First-principles data

With DFT (PBEsol), we obtain for TiAl2 in Cmmm a volume of 15.6 Å³/atom. Experimentally, it has a volume of 16.09 Å³/atom (diffraction).
Calculations on Mg3CdHgSSe4 in Pm with MACE-MPA-0 (machine-learned potential) yield a volume of 27.7 Å³/atom.
Calculations on CaZrSn2Si2 in Imm2 with PET-OMat-S (machine-learned potential) yield a volume of 23.8 Å³/atom.
Calculations on Cu2ScGaO4 in P-3m1 with AM05 yield a volume of 11.8 Å³/atom.
Calculations on CdZnO2 in Cm with MACE-MPA-0 (machine-learned potential) yield a volume of 14.6 Å³/atom.
With DFT (PBE), we obtain for Nb3Mo3Al2 in R32 (-1% equibiaxial strain in (0001)) a volume of 16.4 Å³/atom.
With PET-OMat-S+D3(BJ) (machine-learned potential), we obtain for GaAl2N3 in C222 a volume of 10.8 Å³/atom.
With r2SCAN meta-GGA, we obtain for lithium osmate (LiOsO3) in R-3c (+3% equibiaxial strain in (0001)) a volume of 10.0 Å³/atom.
With rev-vdW-DF2, we obtain for GeSi3C in R3m (+2.4% equibiaxial strain in (0001)) a volume of 17.7 Å³/atom.
With rev-vdW-DF2, we obtain for Sn4SSe2Te in Pm a volume of 28.1 Å³/atom.
With Stillinger-Weber (force field), we obtain for Cd2Hg2SeSTe2 in Pmm2 (-2.25% equibiaxial strain in (010)) a volume of 29.2 Å³/atom.
With DFT-LDA, we obtain for marcasite-type osmium diphosphide (uniaxial [100] strain of +1%) a volume of 14.6 Å³/atom. When unstrained OsP2 (Pnnm) is measured, the volume is 14.45 Å³/atom (120 K, diffraction).
With PET-OMat-S (machine-learned potential), we obtain for CdV2SnO6 in R3 a volume of 12.9 Å³/atom.
Calculations on Hf3Ag in Pm-3m with DFT (PBEsol) yield a volume of 19.9 Å³/atom.
With rigid-ion Morse (force field), we obtain for silicon(IV) oxide (SiO2) in Ima2 (remark: doubtful) a volume of 19.0 Å³/atom. Measurements on SiO2 (P3221) find a volume of 12.56 Å³/atom (diffraction).
Calculations on HfNb3Al2C2 in P3m1 with r2SCAN meta-GGA yield a volume of 14.9 Å³/atom.
With PET-OMat-S (machine-learned potential), we obtain for Y2VPO8 in I-4m2 a volume of 13.0 Å³/atom.
Calculations on YBiTe3 in R3m (+1.6% biaxial strain in the (0001) plane) with MACE-MPA-0+D3(BJ) (machine-learned potential) yield a volume of 34.0 Å³/atom.
With MACE-MPA-0 (machine-learned potential), we obtain for Ba2RuMnBi4 in I-4m2 (+1.5% biaxial strain in the (001) plane) a volume of 32.2 Å³/atom.
Calculations on GeSi4C in P3m1 (-1% equibiaxial strain in (0001)) with MACE-MPA-0 (machine-learned potential) yield a volume of 17.2 Å³/atom.
Calculations on BeMg3O4 in I-42m with PET-OMat-S (machine-learned potential) yield a volume of 10.8 Å³/atom.
Calculations on NdO in Fm-3m with rSCAN yield a volume of 15.7 Å³/atom.
Calculations on Hf3CN2 in C2/m (-1% equibiaxial strain in (001)) with PET-MAD-S 1.6 (machine-learned potential) yield a volume of 11.7 Å³/atom.
With PET-OMat-S (machine-learned potential), we obtain for GaAl3N4 in Pm (Pm chemical order, 38% hetero-pairs) a volume of 10.9 Å³/atom.
Calculations on 3R-indium(II) selenide (uniaxial [0001] strain of -2%) with DFT-LDA yield a volume of 27.2 Å³/atom.
Calculations on TlInSSe in P4/mmm (+2.4% equibiaxial strain in (100)) with PET-MAD-S 1.6 (machine-learned potential) yield a volume of 25.5 Å³/atom.
Calculations on Y2NBr3 in Ibam with DFT (PBEsol) yield a volume of 23.5 Å³/atom.
With PBE+D3(BJ), we obtain for SnPtS4 in P-3m1 a volume of 20.1 Å³/atom.
With MACE-MPA-0 (machine-learned potential), we obtain for NaBa3BiO6 in R-3c (uniaxial [1-100] strain of +1%) a volume of 18.2 Å³/atom.
With r2SCAN meta-GGA, we obtain for LaAl2Ge2 in P-3m1 (+1.5% equibiaxial strain in (0001)) a volume of 22.9 Å³/atom. As measured, unstrained LaAl2Ge2 (P-3m1) has a volume of 22.43 Å³/atom (diffraction).
With MACE-MPA-0 (machine-learned potential), we obtain for AgTiS2 in C2/m a volume of 19.5 Å³/atom.
With DFT (PBE), we obtain for PrV4P12 in Immm a volume of 16.7 Å³/atom.